{"formula": "CdI2", "case": "Al substituting for Cd in a sheet, 1 in 12", "xc": "HSE06 hybrid DFT", "theoretical largest gap near E_F [eV]": 2.638, "theoretical ε(lowest unoccupied) − ε(highest occupied) [eV]": 0.000}
{"formula": "rock-salt tin selenide(110)", "sg": "Fm-3m", "case": "film thickness 8.4 Å", "xc": "revTPSS", "electron affinity (EA) [eV]": 3.75, "experiment": "SnSe (orthorhombic (GeS-type, Pnma)): electron affinity 4.03 eV ((100) face, photoemission plus optical absorption)"}
{"formula": "wurtzite gallium phosphide", "sg": "P6_3mc", "case": "Ni_Ga center, 1 out of 18", "xc": "MACE-MPA-0 (machine-learned potential)", "substitution energy [eV]": 0.73}
{"formula": "ZnGeN2", "sg": "I-42d", "xc": "r2SCAN meta-GGA", "theoretical E_g (direct) [eV]": 2.021, "experiment": "ZnGeN2 (Pna21): band gap 3.3 eV (approximate value)"}
{"formula": "orthorhombic Sn4GeSi3", "sg": "Amm2", "xc": "r2SCAN meta-GGA", "lattice constant a [angstrom]": 4.279, "cell length b [angstrom]": 8.497, "unit-cell edge length c [angstrom]": 12.10}
{"formula": "MoRh2Cu", "sg": "I4/mmm", "xc": "r2SCAN meta-GGA", "second-order elastic constant C33 [GPa]": 382.5, "second-order elastic constant C44 [GPa]": 131.0, "Poisson's ratio (Hill)": 0.321, "isotropic aggregate V_P [km/s]": 6.030, "S-wave velocity of the polycrystalline material [km/s]": 3.099, "Debye temperature from elastic wave velocities [K]": 432.8}
{"formula": "orthorhombic InGa4P4Sb(100)", "sg": "Imm2", "case": "film thickness 6.0 Å", "xc": "HSE06 hybrid DFT", "average nearest-neighbor distance [angstrom]": 2.399, "slab thickness between the outermost nuclei [angstrom]": 5.096, "minimum interatomic distance [angstrom]": 2.327}
{"formula": "monoclinic Sc2C3N6", "sg": "C2/m", "case": "O_i^{0} center, 33-atom simulation cell, with respect to the elemental phases", "xc": "SevenNet-l3i5 (machine-learned potential)", "energy of formation [eV]": 0.38}
{"formula": "La3IrSn3Ge2", "sg": "P-62m", "xc": "PET-OMat-S (machine-learned potential)", "second-order elastic constant C11 [GPa]": 68.85, "second-order elastic constant C12 [GPa]": 81.60, "second-order elastic constant C13 [GPa]": 45.20, "second-order elastic constant C33 [GPa]": 122.5, "second-order elastic constant C44 [GPa]": 31.05}
{"formula": "monoclinic nickel metasilicate (NiSiO3)", "sg": "C2/c", "case": "(001) surface, film thickness 4.9 Å", "xc": "HSE06 hybrid DFT", "maximum site-projected spin moment [μ_B]": 1.749}
{"formula": "tetragonal Ba4SbTe2Cl(100)", "sg": "I4/mmm", "case": "film thickness 13.7 Å", "xc": "DFT-LDA", "remark": "doubtful: it includes the strain energy of another functional's geometry", "surface energy [J/m2]": 0.34}
{"formula": "BaIrAs2", "case": "(001) film, about 11 Å thick (on the ordered crystal's own axes), with Co for the outermost Ir", "xc": "DFT (PBEsol)", "average nearest-neighbor distance [angstrom]": 2.629, "separation of the outermost nuclei along the surface normal [angstrom]": 9.061, "distance from a substituted site to the nearest host atom in the film [angstrom]": 2.292}
{"formula": "tetragonal Hf2CrIn", "sg": "P4/mmm", "case": "O_i^{0} center, 32-atom simulation cell, with respect to the elemental phases", "xc": "HSE06 hybrid DFT", "remark": "doubtful: it includes the strain energy of another functional's geometry", "energy of formation [eV]": -1.76}
{"formula": "tetragonal Ca2CuGa3Al4", "sg": "P-4m2", "case": "V_Ca^{0} center, 30-atom simulation cell, with respect to the elemental phases", "xc": "DFT (PBEsol)", "energy of formation [eV]": 2.80}
{"formula": "KScSe2", "sg": "R3m", "case": "(11-20) surface, 17.7 Å film", "xc": "HSE06 hybrid DFT", "theoretical E_g (direct) [eV]": 2.499}
{"formula": "orthorhombic LiVPO5", "xc": "r2SCAN meta-GGA", "maximum site-projected spin moment [μ_B]": 1.014}
{"formula": "orthorhombic Zr3AlC", "sg": "Cmcm", "case": "V_C^{0} center, 30-atom simulation cell, with respect to the elemental phases", "xc": "r2SCAN+SOC", "remark": "doubtful: it includes the strain energy of another functional's geometry", "energy of formation [eV]": 2.83}
{"formula": "ZrVSe4", "sg": "P21", "xc": "OFR2", "total magnetic moment per atom [Bohr magnetons per atom]": 0.17}
{"formula": "trigonal Y2ZnGa3(11-20)", "sg": "P3m1", "case": "film thickness 6.5 Å", "xc": "HSE06 hybrid DFT", "workfunction [eV]": 4.02}
{"formula": "trigonal Nb4V2C3(10-10)", "sg": "P31m", "case": "film thickness 13.7 Å", "xc": "r2SCAN meta-GGA", "surface energy [J/m2]": 3.17}
{"formula": "hexagonal Mg3Y3CuGe2(10-10)", "sg": "P-62m", "case": "film thickness 12.4 Å", "xc": "r2SCAN+D3(BJ)", "workfunction [eV]": 3.00}
{"formula": "Ti2GaGe3", "sg": "Amm2", "case": "(110) surface, 7.7 Å film", "xc": "r2SCAN+SOC", "remark": "doubtful: it includes the strain energy of another functional's geometry", "surface energy [J/m2]": 1.34}
{"formula": "orthorhombic Sr2PtH6(110)", "sg": "Cmce", "case": "film thickness 7.7 Å", "xc": "vdW-DF2", "IP [eV]": 4.36}
{"formula": "Y8CTe3S3", "sg": "R-3m", "case": "P substituting for S, 1 in 6", "xc": "GAM", "remark": "doubtful: it includes the strain energy of another functional's geometry", "substitution energy [eV]": 0.70}
{"formula": "tetragonal CaMgSi2P4(100)", "sg": "I-4", "case": "film thickness 6.3 Å", "xc": "TASK", "theoretical E_g (direct) [eV]": 0.408}
{"formula": "orthorhombic Nb8Fe", "sg": "Fmmm", "xc": "MACE-MPA-0 (machine-learned potential)", "lowest optical-branch frequency at the BZ center (negative for an imaginary mode) [cm^-1]": 119.3}
{"formula": "triclinic Ge6SSe3Te2", "sg": "P1", "case": "As_Te center (site 2 of 2), 1 out of 8", "xc": "HSE06 hybrid DFT", "remark": "doubtful: the cell isn't fully relaxed", "theoretical largest gap near E_F [eV]": 0.533, "theoretical ε(lowest unoccupied) − ε(highest occupied) [eV]": 0.000}
{"formula": "ZrTiS2Se2", "sg": "Cm", "xc": "r2SCAN+D3(BJ)", "average distance between Zr and its 6 nearest neighbours [angstrom]": 2.605, "average distance between Ti and its 6 nearest neighbours [angstrom]": 2.509}
{"formula": "tetragonal MgV2O4", "sg": "I4_1/amd", "case": "Ca_Mg center, 1 out of 4", "xc": "HSE06 hybrid DFT", "remark": "not the ground state", "electronic density of states near the Fermi level (within about 0.4 eV) [states/eV per atom]": 0.001, "total magnetic moment per cell [μ_B]": 16, "maximum site-projected spin moment [μ_B]": 1.667}
{"formula": "Ti2Ag", "sg": "I4/mmm", "case": "(100) surface, 5.8 Å film", "xc": "PET-MAD-S 1.6 (machine-learned potential)", "surface energy [J/m2]": 1.99}
{"formula": "tetragonal Ca2ZrPt3Ge4", "sg": "P-4m2", "xc": "r2SCAN+SOC", "electronic density of states near the Fermi level (within about 0.4 eV) [states/eV per atom]": 0.411}
{"formula": "tetragonal Na5CuN2", "sg": "I4/mmm", "xc": "DFT (PBEsol)", "electronic density of states near the Fermi level (within about 0.4 eV) [states/eV per atom]": 0.476}